First-principles data

According to GGA-PBEsol, Hf4Zr3C3N4 (I4mm) has a calculated band gap of 0.00 eV. At the LDA level, MgGeO2 (C2/m) (at 3 GPa) shows a calculated band gap of 2.08 eV. At the r²SCAN+D3(BJ) level, MgCdPI (P3m1) (-0.5% biaxial strain in the (0001) plane) shows a calculated band gap of 0.84 eV. At the WC level, BaSrRu2O6 (P4/mmm) (-1.5% biaxial strain in the (001) plane) shows a calculated band gap of 0.00 eV. According to HSE06@PBE, InAlO3 (R32) (+2% biaxial strain in the (10-10) plane) has a calculated band gap of 4.02 eV. In experiments on unstrained BaS (rock salt, Fm-3m), the band gap is 3.8 eV. According to GGA-PBEsol, rock-salt BaS (-2% uniaxial strain along [001]) has a calculated band gap of 1.93 eV. At the SCAN level, CsCl-type CoSi shows a calculated band gap of 0.00 eV. Measurements on YVO4 (zircon, I41/amd) find a band gap of 3.8 eV (single crystal, optical absorption and reflectance). According to GGA-PBEsol, scheelite-type YVO4 (I41/a) has a calculated band gap of 2.72 eV.